DFT results

r2SCAN gives Si(SeO3)2 (space group P63mc) an average volume per atom of 13.4 Å3/atom.
r2SCAN predicts that Cr2Ru3Al (space group P-3m1) has an average volume per atom of 13.2 Å3/atom.
r2SCAN+rVV10 predicts that Ni4V4SbTe7 (space group Pm) has an average volume per atom of 21.6 Å3/atom.
r2SCAN gives Na3LiFe4O12 (space group R3) an average volume per atom of 10.6 Å3/atom.
r2SCAN predicts that Ca3MoO5 (space group P1) has an average volume per atom of 13.0 Å3/atom.
r2SCAN gives Ba3CaGeN4 (space group P-1) an average volume per atom of 19.4 Å3/atom.
r2SCAN+rVV10 gives ZnSi2Bi2 (space group P1) an average volume per atom of 24.6 Å3/atom.
r2SCAN predicts that GaGe3N5 (space group P1) has an average volume per atom of 12.2 Å3/atom.
PBEsol gives NbV2In (space group Fm-3m) an average volume per atom of 16.1 Å3/atom.
r2SCAN+rVV10 gives WOI2 (space group Cmce) an average volume per atom of 31.1 Å3/atom.
r2SCAN+U predicts that Mo3O5 (space group C2/m) has an average volume per atom of 12.7 Å3/atom.
r2SCAN predicts that Sr2Sc2O5 (space group P-3m1) has an average volume per atom of 13.4 Å3/atom.
r2SCAN+rVV10 predicts that α-diindium triselenide (space group R3m) has an average volume per atom of 29.7 Å3/atom. When it is measured, the volume is 27.25 Å³/atom (diffraction).
r2SCAN predicts that SrZnAl2S5 (space group C222) has an average volume per atom of 22.5 Å3/atom.
r2SCAN predicts that UNb3 (space group Fm-3m) has an average volume per atom of 18.9 Å3/atom.
r2SCAN+U predicts that ZnMn2(PO4)2·H2O (space group P21/c) has an average volume per atom of 10.8 Å3/atom. In the lab, it shows a volume of 10.78 Å³/atom (296 K, diffraction).
HSE06 gives hexagonal yttrium orthoferrite (space group P63cm) an average volume per atom of 12.4 Å3/atom. In experiments on YFeO3 (Pnma), the volume is 11.19 Å³/atom (diffraction).
r2SCAN gives Ba2ZnZrS5 (space group Cm) an average volume per atom of 25.4 Å3/atom.
r2SCAN+rVV10 gives Y2Te2S (space group C2/m) an average volume per atom of 31.8 Å3/atom.
r2SCAN predicts that marcasite-type osmium ditelluride has an average volume per atom of 23.2 Å3/atom. Experiment gives OsTe2 (Pa-3) a volume of 21.81 Å³/atom (diffraction).
r2SCAN+U+rVV10 predicts that iron(III) oxide (space group C2/m) has an average volume per atom of 11.0 Å3/atom. In the lab, Fe2O3 (R-3c) shows a volume of 10.09 Å³/atom (diffraction).
r2SCAN gives Co3IrO6 (space group Ia-3) an average volume per atom of 10.1 Å3/atom.
r2SCAN predicts that Ta3V5Ru16ZnSi7 (space group I-4m2) has an average volume per atom of 13.4 Å3/atom.
r2SCAN predicts that SiB2O5 (space group Pbam) has an average volume per atom of 7.6 Å3/atom.
r2SCAN predicts that Mn6CoIr2 (space group C2/m) has an average volume per atom of 13.5 Å3/atom.
r2SCAN predicts that CaLa3Mg5 (space group P4/nmm) has an average volume per atom of 30.4 Å3/atom.
r2SCAN+rVV10 predicts that HgBeO2 (space group P42/mmc) has an average volume per atom of 11.9 Å3/atom.
HSE06+D3 predicts that MgGeO2(OH)2 (space group Pm) has an average volume per atom of 7.7 Å3/atom.
r2SCAN+U+rVV10 predicts that VMoF8 (space group P-1) has an average volume per atom of 13.8 Å3/atom.
r2SCAN gives In5C3 (space group P-3) an average volume per atom of 21.4 Å3/atom.
HSEsol predicts that BaSb2Te4 (space group P21/c) has an average volume per atom of 35.0 Å3/atom.
r2SCAN+U gives LaMnAlO4 (space group P1) an average volume per atom of 11.3 Å3/atom.